First-principles data

We ran r2SCAN+rVV10 on trigonal PbCs2F6 (space group P-3m1) (under 6 GPa) and found that its calculated VBM–CBM gap is 4.47 eV.
We ran EAM (force field) on γ-CuTi (remark: without LO-TO splitting) and found that its highest-frequency Γ mode without LO–TO splitting is 267 cm^-1.
We ran r2SCAN on ZrW (space group Fd-3m) and found that its mean density of states in a window of roughly ±0.2 eV centred on E_F is 1.065 states/eV per atom and its average electron speed at the Fermi level is 5.387 10⁵ m/s.
We ran r2SCAN on triclinic VZnAgSO3 (space group P1) and found that its average electron effective mass is 1.64 m₀.
When CdPtSn2O6 (space group Cmmm) (at 3 GPa) is calculated with PET-OMat-S (machine-learned potential), the lowest q = 0 optical phonon frequency ν_opt (minus sign if imaginary) is 67.30 cm^-1.
We ran r2SCAN0 on Cu2HgSnTe4 (space group I-42m) and found that its calculated lowest direct bandgap is 1.090 eV.
We ran r2SCAN+D3(BJ) on orthorhombic TaBa2RbO5 (space group Immm) (biaxial ε_∥ = +1.6%, (010) plane) and found that its strain energy per atom is 5.757 meV per atom and its mean in-plane stress σ_∥ (positive = tensile) is 3.217 GPa.
We ran HSE06+D3(BJ) on orthorhombic Sb2Te3 (space group Pnma) and found that its calculated VBM–CBM gap is 0.80 eV. As measured, Sb2Te3 (R-3m) has a band gap of 0.3 eV (300 K).
We ran PET-OMat-S (machine-learned potential) on orthorhombic Ir3Cu (space group Cmmm) (uniaxially strained by +2.4% along [100], zero transverse strain) and found that its lowest q = 0 optical phonon frequency ν_opt (minus sign if imaginary) is 16.96 cm^-1.
We ran BLYP on monoclinic RuLa2KO6 (space group C2/m) (remark: not the ground state) and found that its net spin moment is 0.30 μ_B/atom.
We ran r2SCAN on InAl2N3 (space group P3m1) (at 1.5 GPa) and found that its mean atomic volume is 12.0 A^3/atom.
When Ga2AlN3 (space group P3m1) (at 10 GPa) is calculated with GW (G0W0@HSE06), the calculated lowest direct bandgap is 4.577 eV. Experiment gives Ga2AlN3 (alloy, P63mc) a band gap of 4.09 eV (film, photoluminescence peak).